Calculated properties

compound  space group  system  observed  functional  remark  result
Al4 Ga1 In1 P3 Sb3  Pm  -  -  r²SCAN  -  bulk elastic modulus 67 GPa
Al1 Fe2 Ta1  P4/mmm  Al-site Zn, 1 in 8  -  optB88-vdW  doubtful: it includes the strain energy of another functional's geometry  substitution energy E_sub 1.33 eV
zinc oxide  Pnma  (100)-oriented surface, 8.5 Å film  ZnO (P63mc): electron affinity 4.2 eV (approximate value)  DFT-LDA  -  CBM depth below vacuum 4.92 eV
pyrite-type tin dioxide  -  Sn-site Pb, 1 in 8  undoped SnO2 (rutile, P42/mnm): band gap 3.8 eV (powder, UV-vis-NIR diffuse reflectance)  HSE  -  calculated largest energy gap near the Fermi level 2.166 eV; calculated energy gap between occupied and unoccupied states 2.166 eV
As6 Sc5 Ti1  C2/m  -  -  r2SCAN+SOC  -  N(E) within ~0.4 eV of EF 0.294 states/eV per atom
Mo1 S3 Se1 V1  -  S-site I (site 2 of 3) in a sheet, 8.33% I  -  r2SCAN+SOC  -  N(E) within ~0.4 eV of EF 0.441 states/eV per atom
Co2 Ni1 W1  P4/mmm  -  -  optB88-vdW  -  N(E) within ~0.4 eV of EF 0.856 states/eV per atom
Bi3 Mg8 Pt2  Cmmm  -  -  HSE  -  N(E) within ~0.4 eV of EF 0.285 states/eV per atom
Ga4 In3 P7  R3m  Ga-site Ge (site 4 of 4), 1 in 12  -  r²SCAN  doubtful: the k-mesh, or the interpolation on it, may be too coarse  average nearest-neighbor distance at the 4-coordinate dopant site 2.430 angstrom
La2 Pd2 Pt1  Immm  (001)-oriented surface, 8.0 Å film  -  HSE  -  N(E) within ~0.2 eV of EF 0.593 states/eV per atom
δ-AuSn  P63/mmc  Ni substituting for Au, 1 in 16  -  r²SCAN  -  substitution energy E_sub -0.01 eV
Cd1 Na2 S1 Te1  P3m1  (11-20)-oriented surface, 11.4 Å film  -  r²SCAN  -  IP 4.92 eV